Computed values

Calculations on TiNb2CN2 in I4mm with PET-OMat-S (machine-learned potential) yield a volume of 11 Å³ per atom.

With DFT-LDA, we obtain for Ni3Pt2Co3 in P-4m2 (+0.8% isotropic strain within the (001) plane) a volume of 11 Å³ per atom.

Calculations on SnAl3Mg10 in Cm with PET-MAD-S 1.6 (machine-learned potential) yield a volume of 22 Å³ per atom.

Calculations on SiO2 in P6222 (+1.5% biaxial strain in the (10-10) plane) with PBE+D3(BJ) yield a volume of 14 Å³ per atom. Experiment gives unstrained SiO2 (P6222) a volume of 13.23 Å³/atom (diffraction).

Calculations on ordered Mo0.5W0.5O3 in P4mm with GGA-PBE yield a volume of 14 Å³ per atom.

With SevenNet-0 (machine-learned potential), we obtain for V2WNbO8 in Cmm2 (+2.4% isotropic strain within the (100) plane) (remark: doubtful: it relaxed to a cell whose proportions differ from the given one's by over 8%) a volume of 12 Å³ per atom.

Calculations on tin(IV) oxide (SnO2) in P3221 with PET-OMat-S (machine-learned potential) yield a volume of 18 Å³ per atom. Experimentally, SnO2 (P42/mnm) has a volume of 11.91 Å³/atom (diffraction).

Calculations on GeSb2Se2Te2 in R-3m with PET-OMat-S (machine-learned potential) yield a volume of 27 Å³ per atom.

Calculations on SnCd2Li4GeS8 in Pm (pressurized to 0.5 GPa) with PET-MAD-S 1.6 (machine-learned potential) yield a volume of 22 Å³ per atom.

Calculations on NiFe in R-3m with MACE-MPA-0 (machine-learned potential) yield a volume of 11 Å³ per atom. In the lab, NiFe (P4/mmm) shows a volume of 11.49 Å³/atom (diffraction).

Calculations on SnPb3STe3 in P4/mmm with DFT-LDA yield a volume of 30 Å³ per atom.

With CHGNet 0.3.0 (machine-learned potential), we obtain for L12 Pt3Ni (remark: not the ground state) a volume of 15 Å³ per atom.

Calculations on karrooite (MgTi2O5) in Cmcm (+2% biaxial strain in the (001) plane) with SevenNet-l3i5 (machine-learned potential) yield a volume of 12 Å³ per atom. Measurements on unstrained MgTi2O5 (Cmcm) find a volume of 11.37 Å³/atom (diffraction).

With DFT-LDA, we obtain for ordered Si0.5Sn0.5 in P63mc a volume of 26 Å³ per atom.

With GGA-PBE, we obtain for Zr3TiSiAl3 in Pm a volume of 18 Å³ per atom.

With DFT-LDA, we obtain for M'-YTaO4 in P2/c (-0.75% biaxial strain in the (001) plane) a volume of 12 Å³ per atom. When unstrained YTaO4 (P2/c) is measured, the volume is 12.22 Å³/atom (diffraction).